DFT results

ordered Na₀.₅Li₁.₅SrS₂ (Cm, no. 8) (in the NaLi₃Sr₂Se₄ lattice) was studied in HSE06, where its calculated bandgap energy equals 4.01 eV.
Within HSE06, WTi₃N₄ (P3m1, no. 156) is found to have a calculated bandgap energy of 0.00 eV.
Ba₂Co₂OSe₂F₂ (I4/mmm, no. 139) was studied in PBEsol, where its calculated bandgap energy equals 0.00 eV.
Within HSE06, ScPtCuZn (F-43m) is found to have a calculated bandgap energy of 0.00 eV.
Within PBEsol, moncheite (PtTe₂) (-0.5% [112̄0] uniaxial strain) is found to have a calculated bandgap energy of 0.00 eV. Measurements on PtTe2 (layered 1T, P-3m1) find a band gap of 0.5 eV (monolayer, scanning tunneling spectroscopy).
Within PBEsol, MoNi2 (P6/mmm) is found to have a calculated bandgap energy of 0.00 eV.
Within HSE06, ordered Zn₀.₅Cd₀.₅Ga₂O₄ (C2/m, no. 12) is found to have a calculated bandgap energy of 2.72 eV.
BaAgZn2Ga (Imm2) was studied in HSEsol+SOC, where its calculated bandgap energy equals 0.00 eV.